Calculated properties

r²SCAN predicts that the Y2Ni4Ga3(111) surface (space group Cmce, no. 64) (NSP calculation) has a surface energy σ of 1.45 J/m².

r²SCAN gives LaLuSi2Se6 (space group R3, no. 146) a shear modulus of 11 GPa and an E-modulus of 28 GPa.

r2SCAN+rVV10 predicts that SbSe2 (space group Cmc21) has a volume per atom of 27.6 A^3/atom.

r²SCAN predicts that Ta5C3N3 (space group P-31m, no. 162) (rich: C) has a surface energy of the most stable facet and termination in the C-rich limit of 1.46 J/m² and an electron work function of the most easily formed surface with its most stable termination in the carbon-rich limit of 3.46 eV.

r2SCAN+rVV10 gives MgBe3Po2Te2 (space group Pmm2, no. 25) a volume per atom of 26.2 A^3/atom.

r2SCAN+rVV10 predicts that Ta3Te2 (space group I4/mmm) has a formation energy from the elements of -0.29 eV/atom.

r²SCAN gives TaWCoTl (space group I4/mmm, no. 139) a shear modulus of 70 GPa and an E-modulus of 179 GPa.

r2SCAN+rVV10 gives HgZn5O6 (space group P31m, no. 157) a net spin moment of 0.00 μB per atom.

HSE06 gives Bi8GeV7O32 (space group P1) a calculated energy gap including spin-orbit interaction of 1.30 eV.

r²SCAN gives InAlP2 (space group I-42d) a formation energy from the elements of -0.56 eV/atom.

an estimate of Ce³⁺'s light (r2SCAN+U ΔSCF and a learned potential's force constants) gives SrCa3Lu8O16 (space group Pmc21) a predicted Stokes shift ΔS of the Ce³⁺ activator of 0.46 eV and a predicted full width at half maximum of each of the two Ce³⁺ emission sub-bands at 300 K of 266 meV.

In experiments on ZnP2 (P41212), the band gap is 2.14 eV (300 K, indirect absorption edge). HSE06 predicts that ZnP2 (space group P21/c, no. 14) has a calculated E_gap of 1.52 eV.

HSE06 predicts that CaZn(AsO4)(OH) (space group P212121) has a calculated minimum direct band gap of 4.87 eV.

a search for surface states (r2SCAN+rVV10) predicts that Cd2Zn2TeSe3 (space group C2, no. 5) (remark: may differ on a face or cut of like energy) has a calculated band gap narrowing due to unoccupied surface states of 0.00 eV, a calculated energy by which filled surface states extend into the bandgap of 0.00 eV and a calculated total extent of surface states into the band gap of 0.00 eV.

HSE06 gives Tl3Nd3WO12 (space group R3, no. 146) (remark: 4f levels left out) a calculated E_gap of 3.32 eV.

r²SCAN predicts that Sr3Nb2O7 (space group Cmcm) has a shear modulus of 72 GPa and an E-modulus of 187 GPa.